We ran DFT (PBEsol) on Cs2NaAlCl6 (space group No. 225) and found that its density is 3.308 g/cm³, its mean distance to the nearest neighbour is 2.634 Å, its lattice constant a is 10.20 Å and its mean distance from the Al site to its 6 nearest neighbours is 2.337 Å.
We ran DFT (PBEsol) on WCrO6 (space group No. 123) and found that its density is 5.383 g/cm³, its mean distance to the nearest neighbour is 1.834 Å, its lattice constant a is 3.726 Å, its lattice constant c is 7.371 Å and its mean distance from the Cr site to its 6 nearest neighbours is 1.837 Å.
When Zr4CP4 (space group No. 139) is calculated with DFT (PBEsol), the density is 3.915 g/cm³, the mean distance to the nearest neighbour is 2.439 Å, the lattice constant a is 4.585 Å, the lattice constant c is 20.21 Å and the mean distance from the P site to its first shell of neighbours is 2.616 Å.
We ran DFT (LDA) on WC-type NbN (space group P-6m2) and found that its density is 8.459 g/cm³, its mean distance to the nearest neighbour is 2.205 Å, its lattice constant a is 2.921 Å, its lattice constant c is 2.841 Å and its shortest distance from Nb to another atom is 2.205 Å. When it is measured, a = 2.94, c = 2.79 Å (diffraction). When NbN (phase not stated) is measured, the density is 8.47 g/cm³.
When Hf3WGe3Si5 (space group No. 3) is calculated with DFT (r2SCAN), the density is 9.411 g/cm³, the mean distance to the nearest neighbour is 2.614 Å, the lattice constant a is 4.990 Å, the lattice constant b is 8.613 Å, the lattice constant c is 5.076 Å and the β of the conventional cell is 119.4 °.
When GeBi2STe3 (space group No. 44) is calculated with DFT (PBE), the density is 6.460 g/cm³, the mean distance to the nearest neighbour is 2.784 Å, the lattice constant a is 6.038 Å, the lattice constant b is 6.188 Å, the lattice constant c is 12.46 Å and the mean distance from the Bi site to its first shell of neighbours is 3.067 Å.
We ran rev-vdW-DF2 on NbMoSeSTe2 (space group No. 156) and found that its density is 6.780 g/cm³, its mean distance to the nearest neighbour is 2.602 Å, its lattice constant a is 3.453 Å, its lattice constant c is 13.16 Å and its mean distance from the Nb site to its 6 nearest neighbours is 2.689 Å.
We ran DFT (PBEsol) on GaAl2N2As (space group No. 156) and found that its density is 4.563 g/cm³, its mean distance to the nearest neighbour is 2.010 Å, its lattice constant a is 3.294 Å, its lattice constant c is 8.775 Å and its mean distance from the N site to its 4 nearest neighbours is 1.963 Å.
When CrNbAs2Cl2 (space group No. 10) is calculated with DFT (PBEsol), the density is 5.336 g/cm³, the mean distance to the nearest neighbour is 2.432 Å, the lattice constant a is 5.916 Å, the lattice constant b is 3.301 Å, the lattice constant c is 6.505 Å and the β of the conventional cell is 116.4 °.
We ran DFT (PBE) on TaWGa6 (space group No. 12) and found that its density is 10.23 g/cm³, its mean distance to the nearest neighbour is 2.704 Å, its lattice constant a is 9.432 Å, its lattice constant b is 3.887 Å, its lattice constant c is 7.572 Å and its β of the conventional cell is 113.7 °.
We ran DFT (PBE) on CuAl3 (space group No. 221) and found that its density is 3.952 g/cm³, its mean distance to the nearest neighbour is 2.779 Å, its lattice constant a is 3.930 Å and its mean distance from the Cu site to its 12 nearest neighbours is 2.779 Å.
When Sn2C3 (space group R3m) is calculated with rev-vdW-DF2, the density is 6.305 g/cm³, the mean distance to the nearest neighbour is 1.949 Å, the lattice constant a is 3.147 Å, the lattice constant c is 50.38 Å and the mean distance from the Sn site to its first shell of neighbours is 2.119 Å.
We ran DFT (PBE) on IrCoAl2 (space group No. 123) and found that its density is 9.973 g/cm³, its mean distance to the nearest neighbour is 2.522 Å, its lattice constant a is 2.949 Å, its lattice constant c is 5.840 Å and its mean distance from the Co site to its 8 nearest neighbours is 2.497 Å.
We ran DFT (PBEsol) on TlAlO2 (space group No. 227) and found that its density is 6.829 g/cm³, its mean distance to the nearest neighbour is 2.129 Å, its lattice constant a is 8.002 Å and its mean distance from the Tl site to its 20 nearest neighbours is 3.376 Å.
When B1 CsH is calculated with DFT (PBEsol), the density is 3.649 g/cm³, the mean distance to the nearest neighbour is 3.123 Å, the lattice constant a is 6.247 Å and the mean distance from the Cs site to its 6 nearest neighbours is 3.123 Å. In the lab, it shows a density of 3.4 g/cm³ (298 K) and a = 6.388 Å (rocksalt).
When Pt2Ge (space group No. 194) is calculated with DFT (PBEsol), the density is 16.75 g/cm³, the mean distance to the nearest neighbour is 2.573 Å, the lattice constant a is 4.212 Å, the lattice constant c is 5.972 Å and the mean distance from the Pt site to its first shell of neighbours is 2.824 Å.